Calculated properties

According to HSE06+D3, InBrCl2 in P1 has a mean atomic volume of 29.4 Å3/atom.

At the DFT (PBEsol) level, Ca3ZnO4 in Cmmm shows a mean atomic volume of 12.6 Å3/atom.

At the PET-OMat-S (machine-learned potential) level, Sn2GeSi7 in Imm2 shows a mean atomic volume of 23.4 Å3/atom.

At the r2SCAN+SOC level, TiTaNb6 in Amm2 shows a mean atomic volume of 17.9 Å3/atom.

At the r2SCAN+D3(BJ) level, disilicon hexabromide in R-3 (external pressure of 4 GPa) shows a mean atomic volume of 26.9 Å3/atom. Experiment gives SiBr3 (C2/m) at ambient pressure a volume of 33.76 Å³/atom (173 K, diffraction).

At the DFT (PBEsol) level, Li2CdSnS3Se in Cm shows a mean atomic volume of 23.0 Å3/atom.

At the DFT-LDA level, MgCd2ZnS4 in P-42m shows a mean atomic volume of 21.9 Å3/atom.

According to DFT (PBEsol), CdGeAsSb in Cc (ε_biax = +2% in the (100) plane) has a mean atomic volume of 28.6 Å3/atom.

According to TM, LiIn2SbTe2 in I-4m2 has a mean atomic volume of 32.9 Å3/atom.

According to OFR2, YRhCuZn in F-43m has a mean atomic volume of 16.3 Å3/atom.

According to r2SCAN+SOC, SnSiC in Cm has a mean atomic volume of 16.8 Å3/atom.

According to PET-MAD-S 1.6 (machine-learned potential), NbRuCo2 in P4/mmm has a mean atomic volume of 12.7 Å3/atom.

At the DFT (PBEsol) level, Mg2NbO3 in C2/m shows a mean atomic volume of 9.6 Å3/atom.

At the hybrid DFT (HSE06) level, NiRhF6 in R-3 shows a mean atomic volume of 12.5 Å3/atom.

According to DFT (r2SCAN), TaAl in Cmmm has a mean atomic volume of 16.6 Å3/atom.

At the DFT (PBEsol) level, rock-salt baria in Fm-3m shows a mean atomic volume of 20.7 Å3/atom.

At the MACE-MPA-0 (machine-learned potential) level, Sc4BiSb3 in Cmmm shows a mean atomic volume of 26.0 Å3/atom.

According to SOGGA, zinc-blende ZnSe in F-43m (+1.5% uniaxial strain along [001]) has a mean atomic volume of 22.2 Å3/atom. Experimentally, unstrained ZnSe (F-43m) has a volume of 22.76 Å³/atom (diffraction).

At the DFT (PBEsol) level, Ge2STe in I-42d shows a mean atomic volume of 23.9 Å3/atom.

According to PET-OMat-S (machine-learned potential), ordered CdSe0.5Te0.5 in Pmc21 has a mean atomic volume of 33.0 Å3/atom.

At the hybrid DFT (HSE06) level, AuAg2Sn in P4/mmm shows a mean atomic volume of 19.1 Å3/atom.

At the hybrid DFT (HSE06) level, Ag2HgGeS2Te2 in Fmm2 shows a mean atomic volume of 27.9 Å3/atom.

According to AM05, Mg4BiSbN6 in Cm has a mean atomic volume of 14.4 Å3/atom.

At the LDA+U level, Nd3SiN in Pm-3m shows a mean atomic volume of 22.0 Å3/atom.